compound, space group, case, method, remark, result, experiment
BiFeO3, P4mm, "+1.6% biaxial strain in the (001) plane, other dimensions held", rev-vdW-DF2, -, total magnetic moment per atom 0.00 Bohr magnetons per atom, "BiFeO3 (perovskite): saturation moment per atom 0.01 μB (in a saturating field, 5 K, weak ferromagnetism of canted antiferromagnet, epitaxial film, SQUID magnetometry)"
hexagonal TaV₃C₄, P-6m2, -, MACE-MPA-0 (machine-learned potential), -, heat of formation -0.31 eV per atom, -
Sr3GeSe, P3m1, -, GGA-PBEsol, -, calculated minimum direct band gap 0.536 eV, -
monoclinic TaSbO₅, P2/m, under biaxial strain of +0.8% in the (001) plane, r²SCAN, -, calculated E_g 0.90 eV, -
tetragonal ScAg₂, I4/mmm, -, GGA-PBEsol, -, heat of formation -0.33 eV per atom, -
Ba2CrSi2O8, Pba2, -, PBE+U, -, heat of formation -3.08 eV per atom, -
monoclinic Na₄SnO₃, Cc, -, GGA-PBEsol, -, hole effective mass m_h* harmonically averaged over directions 1.891 mₑ, -
monoclinic KO₃Cl, -, [100]–[010] shear strain: +0.75%, GGA-PBEsol, without LO-TO splitting, highest Γ-point phonon frequency 936 1/cm, unstrained KO3Cl (P21/m): highest zone-centre phonon 982 cm⁻¹ (Raman)